fcc platinum by PBE -> C44 76.12 GPa, Voigt-Reuss-Hill Poisson ratio ν_VRH 0.384, aggregate compressional wave velocity V_P 4.029 km/s, transverse sound velocity v_t of the polycrystalline aggregate 1.749 km/s, θ_D^el 235.2 K [experiment: C44 76 GPa (fcc), Poisson's ratio 0.39 (298 K, annealed), longitudinal speed of sound 3.96 km/s (298 K), transverse speed of sound 1730 m/s, or 1.73 km/s (293 K), Debye temperature 229 K]
W2SeTe3, 2D form, uniaxial strain ε_yy = +0.75%, y in-plane and ⊥ shortest lattice vector by PBE (remark: doubtful) -> conduction band minimum below the vacuum level 3.51 eV